First-principles data

Ta4Mn3Os (Pmmm) / r2SCAN / calculated band gap: 0.00 eV
Mg3BN3 (P63/mmc) / r2SCAN / calculated band gap: 1.83 eV
ZnGeAsP (I212121) / r²SCAN+rVV10 / calculated band gap: 1.19 eV
Ba4OF6 (P63mc) / HSE06 / calculated band gap: 5.33 eV
C6H4P4N2F8 (P-1) / GW (G₀W₀@r²SCAN) / calculated band gap: 6.99 eV
YAB (YAl3(BO3)4) / r2SCAN / calculated band gap: 6.10 eV [observed: optical gap 7.5 eV (ultraviolet transmission cutoff)]
C14H12O3N4 (P21) / HSE06 / calculated band gap: 2.50 eV
Ag2HgSnTeSe3 (Cm) / r2SCAN / calculated band gap: 0.00 eV
Ba3Fe2O6 (Cmce) / r²SCAN+U / calculated band gap: 2.95 eV
BiMn2O5 (Pbam) / HSE06 / calculated band gap: 2.89 eV [observed: band gap 1.2 eV (approximate value)]
Al2CS (R-3m) / r²SCAN+rVV10 / calculated band gap: 1.85 eV
CoNi3Si4 (Pm) / r2SCAN / calculated band gap: 0.00 eV
ordered Mg0.5Zn0.5O (Pna21) / HSE06 / calculated band gap: 3.87 eV [observed: Mg0.5Zn0.5O (alloy): band gap 4.5 eV (film, metastable solid solution)]
CsK2Ag3As2 (R-3m) / r2SCAN / calculated band gap: 1.32 eV
NaBeAsO4 (I-4) / HSE06 / calculated band gap: 6.52 eV
Ruddlesden–Popper Sr3V2O7 / HSE06 / calculated band gap: 2.46 eV
Rb2LiNbS4 (Fddd) / an optimally tuned hybrid with spin-orbit coupling / calculated band gap: 4.26 eV
Ba2HgTeO6 (C2/m) / G0W0 with spin-orbit coupling / calculated band gap: 2.43 eV
K2PtCl6-type K2SiH6 / HSE06 / calculated band gap: 3.11 eV
CdSeO4 (F-43m) / HSE06 / calculated band gap: 4.37 eV
ordered W0.75Mo0.25S2 (P-6m2) / HSE06 / calculated band gap: 1.31 eV [observed: W0.75Mo0.25S2 (alloy, P63/mmc): optical gap 1.9 eV (1 layer, reflectance contrast at room temperature)]
ordered Mg0.5Zn0.5SiP2 (I-4) / HSE06 / calculated band gap: 2.02 eV
SnAs2S6 (R3) / HSE06 / calculated band gap: 1.79 eV
SbO(PO4) (C2/c) / HSE06 / calculated band gap: 4.84 eV
BaZr(BO3)2 (R-3c) / evGW0 / calculated band gap: 7.66 eV
Fe5Sb4 (Imm2) / r2SCAN / calculated band gap: 0.00 eV
ordered Ga0.75Al0.25N (Pm) / r2SCAN / calculated band gap: 2.89 eV [observed: Ga0.75Al0.25N (alloy): optical gap 4.2 eV (film, nanostructure, 10 K, approximate absorption edge, waveguide layer in GaN quantum dot heterostructure, photoluminescence excitation)]
Si2C6H18S (C2/c) / HSE06 / calculated band gap: 5.64 eV
TaVO4 (Cmmm) / HSE06 / calculated band gap: 2.22 eV
P2Cl4 (P-1) / an optimally tuned hybrid / calculated band gap: 4.64 eV
Sr2Sn (Pnma) / HSE06 / calculated band gap: 0.58 eV
η-carbide Mo3Co3C / r2SCAN / calculated band gap: 0.00 eV